## AlBP2 (space group R3m)
PBEsol on HSE06 bands + spin-orbit coupling results
remark: doubtful
μp at 300 K (isotropic average): 270.4 cm²/Vs
basal-plane hole mobility at 300 K: 362.6 cm²/Vs
hole mobility along the c axis at 300 K: 85.94 cm²/Vs

## 3C-carborundum, ε_[111] = +1.5%, uniaxial
Vashishta (force field) results
V/N: 10.4 Å3/atom
measured: unstrained SiC (F-43m): volume = 10.35 Å³/atom (diffraction)

## Cu1 Zr1 (space group P4/nmm)
PBEsol results
phonon-limited basal-plane resistivity at 300 K: 15.63 μΩ·cm
c-axis resistivity due to electron-phonon scattering at 300 K: 19.87 μΩ·cm
λep: 0.377
electron mean free path (EMFP) at 300 K: 6.750 nm
measured: Cu1 Zr1 (amorphous): resistivity = 178 μΩ cm (metallic glass)

## Al1 Cu1 (space group P4/mmm)
PBE results
average DOS within approximately ±0.4 eV of the Fermi level: 0.298 states/eV per atom